Calculated properties

With PBEsol, we obtain for Ba$_2$LaO$_3$ (space group Immm) a volume of 19 Å³/atom.
Calculations on CsVN$_2$ (space group Fd$\bar{3}$m) with optB86b-vdW yield a volume of 18 Å³/atom.
Calculations on BaCo$_2$P$_4$ (space group I4/mmm) with PBEsol yield a volume of 17 Å³/atom.
Calculations on Ba$_2$SnSiS$_6$ (space group C2) with r2SCAN yield a volume of 27 Å³/atom.
Calculations on Co$_2$Pt$_2$Ni$_3$ (space group Cm) with PBEsol yield a volume of 12 Å³/atom.
With PET-OMat-S (machine-learned potential), we obtain for CdIn$_4$P$_4$Se (space group R3m) a volume of 27 Å³/atom.
Calculations on MnAlGe (space group I4mm) with r2SCAN yield a volume of 13 Å³/atom. In experiments on MnAlGe (P4/nmm), the volume is 15.15 Å³/atom (diffraction).
With MACE-MPA-0 (machine-learned potential), we obtain for Ta$_5$Ni$_8$ (space group R$\bar{3}$m) a volume of 14 Å³/atom.